First-principles data

[PET-OMat-S+D3(BJ) (machine-learned potential)] GaIn5Se4Te2 [Cm, #8]: compression modulus = 26 GPa
[optB88-vdW] CdS (cadmium sulfide) [I-4m2, #119], O_i^{0}, under +2% of biaxial strain in the (001) plane, 32-atom cell: calculated largest spacing between adjacent energy levels near the Fermi level = 0.609 eV, calculated highest occupied to lowest unoccupied eigenvalue gap = 0.609 eV [lab value: undoped CdS (P63mc): band gap = 2.42 eV (bulk)]
[PBEsol] N3PW2 [Cm, #8]: compression modulus = 299 GPa
[PBEsol] W2Re [Fmmm], (001) surface, 19.9 Å film: electronic density of states near the Fermi level (within about 0.2 eV) = 0.853 states/eV per atom
[PBEsol] tetragonal WSi2 [I4/mmm], (001) surface, 3.9 Å film: mean NN distance = 2.521 Å, z_max − z_min of the slab's atomic positions = 2.489 Å, smallest interatomic separation = 2.488 Å
[WC] Li3FeF6 [P-31m], neutral F vacancy, 30-atom cell: net magnetic moment of the simulation cell (spin only) = 14 μ_B, largest local magnetic moment (spin contribution) = 3.994 μ_B
[PBEsol] Ti3VAl2C2 [P3m1], Hf substituting for Ti (site 3 of 3), 1 in 12: electronic density of states near the Fermi level (within about 0.4 eV) = 0.443 states/eV per atom
[PBEsol] YPt2Si2 (yttrium platinum silicide) [P4/nmm, #129], Si_Pt^{0} (4-fold site), 30-atom cell: electronic density of states near the Fermi level (within about 0.4 eV) = 0.364 states/eV per atom
[PBEsol] HfNF [Pmn21], (100) surface, 6.6 Å film: ionization potential (IP) = 4.9 eV
[r²SCAN+D3(BJ)] ordered Hf0.4Zr0.6S2 [C2/m, #12], 2D slab, 1 layer: formation energy from the elements = -1.8 eV atom⁻¹
[r²SCAN] CCaFKO3 [P-6m2, #187], Va_O^{0}, 28-atom cell: average displacement of first-nearest-neighbor atoms away from the defect site = -0.224 Å, maximum atomic displacement in the host lattice = 0.224 Å
[vdW-DF] ReS2SeTeW [Pm, #6]: electronic density of states near the Fermi level (within about 0.4 eV) = 0.411 states/eV per atom
[PBEsol] ReO3-type AlF3, Zn_Al, 11.1% Zn: net magnetic moment of the simulation cell (spin only) = 1 μ_B, largest local magnetic moment (spin contribution) = 0.188 μ_B
[PBE+D4] (10-10)-oriented wurtzite OZn surface [P63mc, #186], 8.4 Å film (remark: doubtful: it includes the strain energy of another functional's geometry): specific surface energy = 1.2 J/m^2
[PBE+D4] (100)-oriented ordered Cs0.5Rb0.5GaS2 surface [C2, #5], 10.6 Å film: ionization potential (IP) = 4.9 eV
[PBE] NaRhO2 (sodium rhodium oxide) [R-3m, #166]: lattice parameter along the a axis = 3.158 Å, c-axis length = 15.50 Å, ρ_calc = 5.876 g cm⁻³, mean NN distance = 2.167 Å, average distance from Na to its 6 nearest neighbors = 2.403 Å [lab value: a = 3.097, c = 15.527 Å (diffraction)]
[PBE+D3] MgZn3CdO5 [Cm] (remark: doubtful: it includes the strain energy of another functional's geometry): mixing energy relative to MgZn4O5 and MgCd4O5 in the Cm structure = 7.309 meV per atom
[PBE] Mo3Se5Te, 2D slab: mean NN distance = 2.565 Å, distance between the outermost atomic planes = 3.559 Å, lattice parameter along the a axis = 5.813 Å, average distance from Te to its 3 nearest neighbors = 2.726 Å, average distance from Se to its 3 nearest neighbors = 2.546 Å
[PBE] WAlBi intermetallic [I4mm, #107], (100) slab, 3.5 Å film: mean NN distance = 2.789 Å, z_max − z_min of the slab's atomic positions = 2.904 Å, smallest interatomic separation = 2.740 Å
[PBEsol] ordered Ga0.5Al1.5O3 [Cm, #8], Va_O^{0} (site 1 of 6), 30-atom cell: average displacement of first-nearest-neighbor atoms away from the defect site = -0.045 Å, maximum atomic displacement in the host lattice = 0.217 Å
[PBE] (110)-oriented ordered NiSi0.5Ge0.5 surface [Pmc21, #26], 8.7 Å film: electron work function = 4.6 eV
[PBE] (110)-oriented fcc Ru surface, 8.1 Å film: specific surface energy = 2.8 J/m^2
[LDA] (110)-oriented B2 CoFe surface, 8.0 Å film: electronic density of states near the Fermi level (within about 0.2 eV) = 0.692 states/eV per atom, spin polarization ratio near the Fermi energy = -62.96 %, largest local magnetic moment (spin contribution) = 2.984 μ_B
[PBE] Pb2SnS2Se [P3m1], (11-20) surface, 8.5 Å film: mean NN distance = 2.727 Å, z_max − z_min of the slab's atomic positions = 6.590 Å, smallest interatomic separation = 2.633 Å
[SevenNet-l3i5+D3(BJ) (machine-learned potential)] CdSnO3 (cadmium tin oxide) [C2/m, #12], Va_Sn^{0}, 30-atom cell, from the pure elements: defect formation enthalpy ΔHf = 10.0 eV
[optB88-vdW] MoS2Se2Ta [R3m, #160], Va_Se^{0} (next to 3 Ta), 24-atom cell: electronic density of states near the Fermi level (within about 0.4 eV) = 0.206 states/eV per atom
[PBEsol] PdSSe [Pca21, #29]: lattice parameter along the a axis = 5.719 Å, unit cell dimension b = 5.633 Å, c-axis length = 7.337 Å, ρ_calc = 6.111 g cm⁻³, mean NN distance = 2.277 Å, average distance from Se to its 3 nearest neighbors = 2.379 Å
[r²SCAN] GaBSb2 [R3m], Se substituting for Sb (next to 3 B and 1 Ga), 1 in 14: electronic density of states near the Fermi level (within about 0.4 eV) = 0.137 states/eV per atom
[r²SCAN] anhydrite (CaSO4) [Cmcm]: average volume per atom = 13 Å³/atom [lab value: volume = 12.63 Å³/atom (diffraction)]
[r²SCAN+D3(BJ)-ATM] (11-20)-oriented Hg2S2SeZn surface [P3m1, #156], 4.2 Å film (remark: doubtful: it includes the strain energy of another functional's geometry): specific surface energy = 0.3 J/m^2
[PET-OMat-S (machine-learned potential)] (100)-oriented ordered Sc0.6In0.4N surface [C2/m, #12], 14.0 Å film: specific surface energy = 2.1 J/m^2
[PBEsol] TiNbO4 [I-4m2] (remark: doubtful): electronic density of states near the Fermi level (within about 0.4 eV) = 0.502 states/eV per atom, spin polarization ratio near the Fermi energy = 42.78 %, largest local magnetic moment (spin contribution) = 0.406 μ_B